First-principles data

According to r2SCAN, HfRhCo4 [F-43m] has a formation energy of -0.3 eV atom⁻¹.
According to LDA, Sc4PtIr3 [I4/mmm] has a density of states N(E) averaged over approximately E_F ± 0.2 eV of 0.384 states/eV per atom.
According to TPSSh, cotunnite-type SnCl2 [Pnma] has a calculated minimum direct band gap of 4.132 eV. In the lab, it shows a band gap of 3.9 eV (300 K, diffuse reflectance).
According to PBEsol, CaVZnF6 [No. 149] (+3.6% biaxial strain in the (0001) plane, other dimensions held) (remark: without LO-TO splitting) has a highest phonon wavenumber at q = 0 (without LO–TO splitting) of 396 1/cm.
According to r2SCAN+D3(BJ), TaS2 [No. 166] (+6.75% shear strain between [11-20] and [1-100]) (remark: without LO-TO splitting) has a highest phonon wavenumber at q = 0 (without LO–TO splitting) of 381 1/cm. Measurements on unstrained TaS2 (2H, P63/mmc) find a highest zone-centre phonon of 404 cm⁻¹ (single crystal, 300 K, Raman spectroscopy).
According to MVS, K2Li2SeTe [No. 99] has a calculated minimum direct band gap of 3.759 eV.
At the HSE06 level, SrHfV2O8 [No. 164] shows a lattice parameter a of 5.600 Å, a unit-cell edge length c of 6.906 Å, a ρ of 4.392 g/cc and an average distance from each atom to its closest neighbor of 1.794 Å.
At the r2SCAN level, ZnSe [No. 194] shows a ρ of 6.321 g/cc, an average distance from each atom to its closest neighbor of 2.667 Å, a lattice parameter a of 3.780 Å, a unit-cell edge length c of 6.129 Å and a smallest separation between any zinc atom and another atom of 2.667 Å. In the lab, ZnSe (F-43m) shows a density of 5.27 g/cm³ (Irtran 4).
At the LDA level, Ni3AuSn2 [P6/mmm] shows a volume per atom of 16 Å^3/atom.
According to r2SCAN, alpha-TeO2 [P41212] (+2.4% uniaxial strain along [100]) has a lowest q = 0 optical phonon frequency ν_opt (minus sign if imaginary) of 60.81 1/cm, a mean clamped-ion dielectric constant of 4.996 and a zero-frequency electronic refractive index (directional average) of 2.235. Experiment gives unstrained TeO2 (P41212) a refractive index of 2.26 (at 633 nm). Experiment gives unstrained TeO2 (alpha, tetragonal paratellurite, P41212) an electronic permittivity of 5.38 (single crystal, along c, 300 K, FT-IR reflectance).
At the PET-OMAD-S (machine-learned potential) level, Zn4S3Te [No. 156] shows a bulk modulus B of 67 GPa.
According to PET-OMat-S (machine-learned potential), In2Ga2AsSb3 [No. 25] has a formation energy of -0.1 eV atom⁻¹.